Calculated properties

Ga2NP [P3m1], -3% biaxial strain in the (0001) plane
functional: r²SCAN
calculated E_gap: 0.00 eV

AlIn3Sb2P2 [Cmm2, orthorhombic], pressurized to 3 GPa
functional: DFT-LDA
calculated E_gap: 0.22 eV

InGa2N3 [Imm2, orthorhombic]
functional: RPBE
calculated E_gap: 0.47 eV

Hf2TiO6 [P-3m1]
functional: r²SCAN
calculated E_gap: 2.23 eV

iron(II) bromide, 2D form, +2% in-plane biaxial strain
functional: DFT-LDA
calculated E_gap: 0.00 eV

LaYSc2O6 [R3, rhombohedral]
functional: HSE
calculated E_gap: 5.84 eV

NbWAl6 [P4/mmm, tetragonal], pressurized to 12 GPa
functional: r2SCAN+SOC
calculated E_gap: 0.00 eV

In4GaSb3P2 [Imm2, orthorhombic]
functional: r2SCANh
calculated E_gap: 0.64 eV

CsPt2Se3 [R-3m, rhombohedral], +1% equibiaxial strain in (0001)
functional: DFT-LDA
calculated E_gap: 0.87 eV

ordered Ge0.25Si0.75O2 [Cmmm, orthorhombic], -3% equibiaxial strain in (010)
functional: r²SCAN
calculated E_gap: 5.02 eV

ordered In0.5Al1.5O3 [R-3, rhombohedral], fixed GaAl3O6 cell
functional: GGA-PBEsol
calculated E_gap: 4.46 eV

TiPtSe4 [P-3m1], -2% biaxial strain in the (0001) plane
functional: DFT-LDA
calculated E_gap: 0.00 eV

IGZO [R3m, rhombohedral]
functional: HSE03
calculated E_gap: 2.56 eV
experiment: InGaZnO4 (R-3m): band gap 3.27 eV (powder, optical gap)

Pb2Cd3ZnSe6 [P4/mmm, tetragonal], pressurized to 2 GPa
functional: optB88-vdW
calculated E_gap: 0.00 eV

In3P2As [P3m1, trigonal]
functional: HSE06@PBE
calculated E_gap: 0.80 eV

cadmium thioaluminate [Fd-3m, cubic], fixed CdAl2Se4 cell
functional: HSE06@PBE
calculated E_gap: 2.33 eV
experiment: CdAl2S4 (I-4): optical gap 3.94 eV (assuming a direct transition, at 85 K, from optical transmittance and reflectance, on a single crystal)

ordered Ga0.4Al0.6N [R3m, rhombohedral], +4.5% [11-20]/[1-100] shear strain
functional: GGA-PBEsol
calculated E_gap: 2.64 eV
experiment: Ga0.4Al0.6N (alloy, wurtzite, P63mc): band gap 4.72 eV (film, 295 K, optical transmission)

cubic spinel germanium nitride
functional: GGA-PBE
calculated E_gap: 2.26 eV

WTiS3Se, 2D form
functional: r²SCAN
calculated E_gap: 0.00 eV

cubic Li3Bi [Fm-3m], -2.25% uniaxial strain along [111], other dimensions held
functional: PBE+D3(BJ)
calculated E_gap: 0.27 eV
experiment: unstrained Li3Bi (Fm-3m): band gap 0.7 eV (thermal gap)

Nb2CN [P4/mmm, tetragonal], +1.5% [001]/[110] shear strain
functional: GGA-PBE
calculated E_gap: 0.00 eV

SrCaGaTaO6 [I-4, tetragonal], +2.4% equibiaxial strain in (001)
functional: PBE0@PBE
calculated E_gap: 6.76 eV

ordered Hf0.25Ti0.75O2 [C222, orthorhombic], +2.4% [010] uniaxial strain
functional: GFN1-xTB (tight binding)
calculated E_gap: 1.63 eV

Sn2SeTe [Amm2], -1.5% biaxial strain in the (001) plane
functional: PBE0
calculated E_gap: 0.64 eV